Simulation summary

cubic RuGe (Pm-3m), (110) slab, 12.9 Å film by DFT-r2SCAN => calculated band gap 0.00 eV [observed: bulk RuGe (B20 cubic, P213): band gap = 0.15 eV (ceramic, electrical resistivity)]
monoclinic PdPtTe2 (C2/m), (001) slab, 6.8 Å film by DFT-PBE => calculated band gap 0.00 eV
monoclinic ordered Hf0.5Ti0.5O2 (C2), (100) slab, 4.9 Å film by DFT-PBEsol => calculated band gap 3.84 eV [observed: Hf0.5Ti0.5O2 (orthorhombic, Pbcn): optical gap = 3.42 eV (film, as deposited, indirect allowed transition, XPS Hf:Ti 0.48:0.52, optical absorption)]
rhombohedral Ca2F3Cl (R3m) by DFT-PBE => calculated band gap 6.14 eV
monoclinic ordered GaTe0.5Se0.5 (Cm), nanosheet, 2 layers by PBE0@PBE => calculated band gap 2.78 eV [observed: GaTe0.5Se0.5 (alloy, monoclinic, C2/m): band gap = 1.8 eV (nanostructure, photoluminescence)]
tetragonal CsAuCl3 perovskite (I4/mmm) by DFT-PBE => calculated band gap 0.91 eV
trigonal Pd4Ag5Sn3 (P3m1) by DFT (LDA) => calculated band gap 0.00 eV
ordered W0.5Mo0.5Si2, (100)-oriented film, about 8 Å thick ({001} on the underlying tetragonal axes), with As for the outermost Si by DFT-r2SCAN => calculated band gap 0.00 eV